Simulation summary

Task: estimate the Stillinger-Weber (force field) result for Hg6SSe4Te (P3m1).
Answer: lowest optical phonon at the zone centre (negative if imaginary) 21.49 cm⁻¹

Q: What does WC give for CaGa5 (F-43m) (at 0.5 GPa)?
A: The volume is 19.6 Å³/atom.

Q: What does SevenNet-l3i5 (machine-learned potential) give for ScGaSi2O7 (C2)?
A: The bulk modulus is 157 GPa.

Q: What does DFT-PBEsol give for BiNb2Ge2Sb (P4mm) (-1.6% biaxial strain in the (100) plane)?
A: The density of states within about 0.2 eV of the Fermi level is 0.286 states/eV per atom, the energy relative to the unstrained cell is 7.987 meV/atom and the mean in-plane stress, positive in tension is -4.050 GPa.

Q: What does DFT-PBEsol give for Cd4Hg2SeS5 (P3m1) (+4.5% biaxial strain in the (11-20) plane, other dimensions held)?
A: The mean distance to the nearest neighbour is 2.608 Å, the shortest distance from Hg to its first shell of neighbours is 2.612 Å and the longest distance from Hg to its first shell of neighbours is 2.634 Å.

Task: estimate the vdW-DF2 result for PbZnSSe (P3m1).
Answer: hole mass (harmonic mean over directions) 0.675 m_e

Task: estimate the HSEsol result for rhombohedral perovskite LaCoO3.
Answer: calculated band gap 0.00 eV
Experimentally, it has a band gap of 0.3 eV.

Task: estimate the PBE+D3(BJ) result for W2Mo2Se3Te5 (Pm) (+1.5% uniaxial strain along [010], other dimensions held).
Answer: density of states within about 0.4 eV of the Fermi level 0.334 states/eV per atom, energy relative to the unstrained cell 1.814 meV/atom and uniaxial stress, positive in tension 1.960 GPa

Q: What does DFT-PBEsol give for ordered Mg0.375Zn0.625O (Cm) (-1.5% uniaxial strain along [100])?
A: The longest distance from O to its first shell of neighbours is 1.995 Å and the mean transverse strain is 0.499 %.

Q: What does DFT-HSE06 give for a 2D slab of GaTe?
A: The calculated smallest direct gap is 2.765 eV.

Q: What does DFT-PBEsol give for ZnSe (P4_2/mnm)?
A: The calculated smallest direct gap is 1.369 eV.
As measured, ZnSe (F-43m) has a band gap of 2.8 eV (0 K).

Task: estimate the DFT (LDA) result for CdZnGe (P-6m2) (at 8 GPa).
Answer: volume 16.5 Å³/atom

Q: What does PBE+U+D3 give for CsLiO (Cmcm)?
A: The mean electron effective mass is 0.44 m_e.

Q: What does TPSS give for Cs2PdAgF6 (Fm-3m)?
A: The calculated band gap is 0.00 eV.

Q: What does PET-OMat-S (machine-learned potential) give for VNbN2 (P-6m2) (+2% biaxial strain in the (11-20) plane)?
A: The energy relative to the unstrained cell is 13.72 meV/atom and the mean in-plane stress, positive in tension is 10.81 GPa.

Q: What does DFT-PBEsol give for HfSnO4 (P21/m) (-1% biaxial strain in the (010) plane)?
A: The calculated band gap is 2.79 eV.

Task: estimate the DFT-r2SCAN result for AlB2-type CrB2 (P6/mmm) (at 4 GPa).
Answer: density of states within about 0.2 eV of the Fermi level 0.378 states/eV per atom, mean Fermi velocity 3.404 10⁵ m/s, spin polarisation near the Fermi level 67.39 % and largest spin moment on one atom 2.128 μB
In the lab, CrB2 (P6/mmm) shows an ordered moment of 0.5 μB (for Cr, in a cycloidal order, by neutron scattering, on a very thin sample).

Task: estimate the GFN1-xTB (tight binding) result for ordered Ga0.5Al0.5P (P3m1) (-1.5% uniaxial strain along [11-20]).
Answer: volume 21.8 Å³/atom

Q: What does DFT-r2SCAN give for NbWIr2O8 (Pm) (remark: doubtful: it includes the strain energy of another functional's geometry)?
A: The formation energy is -1.64 eV/atom.

Task: estimate the GLLB-SC result for Hf3TiO8 (C222) (remark: doubtful).
Answer: mean electron effective mass 1.34 m_e

Task: estimate the DFT-r2SCAN result for V5B2Si (I4/mcm) (-2% uniaxial strain along [001]).
Answer: lattice constant a 5.782 Å, lattice constant c 10.49 Å, density 5.765 g/cm³, mean distance to the nearest neighbour 2.176 Å, shortest distance from V to its first shell of neighbours 2.216 Å and longest distance from V to its first shell of neighbours 2.623 Å
As measured, unstrained V5B2Si (T2, I4/mcm) has a = 5.81, c = 10.79 Å (X-ray powder diffraction).

Task: estimate the DFT-PBE result for LuScO3 (I4/mcm) (on the lattice of BiScO3).
Answer: calculated smallest direct gap 2.311 eV

Task: estimate the PET-OMat-S (machine-learned potential) result for YInAl2N4 (Cm).
Answer: formation energy -0.81 eV/atom

Q: What does DFT-PBEsol give for TaSbO5 (Pm) (-4.5% biaxial strain in the (001) plane, other dimensions held)?
A: The energy relative to the unstrained cell is 57.88 meV/atom and the mean in-plane stress, positive in tension is -11.65 GPa.